Calculated properties

Crystal; Symmetry; Theory; Remark; Volume per atom [Å³ per atom]; observed
TiNiGe2; No. 31; SevenNet-0 (machine-learned potential); doubtful: it relaxed to a cell whose proportions differ from the given one's by over 8%; 15; -
Na9SbP2; No. 71; DFT (PBEsol); -; 22; -
CsRb3Ba4I12; No. 6; DFT (PBEsol); -; 46; -
LiCuO; I4/mmm; r2SCAN meta-GGA; -; 11; volume 11.50 Å³/atom (diffraction)
LuNbSe6; Pm; PBE+D3(BJ); -; 22; -
BaSrTiSnO6; No. 82; DFT (PBEsol); -; 13; -
wurtzite ZnS; No. 186; CHGNet 0.3.0 (machine-learned potential); -; 20; volume 19.81 Å³/atom (diffraction)
InAg2AuO2; No. 11; DFT (PBE); -; 20; -
Bi3SbS2Te2Se2; No. 8; rev-vdW-DF2; -; 30; -
In3Al2P3As2; No. 8; DFT (PBEsol); -; 24; -
Ga2AlAs2Sb; No. 156; r2SCAN meta-GGA; -; 25; -
B2 MgAg; Pm-3m; SevenNet-l3i5 (machine-learned potential); -; 19; volume 17.64 Å³/atom (diffraction)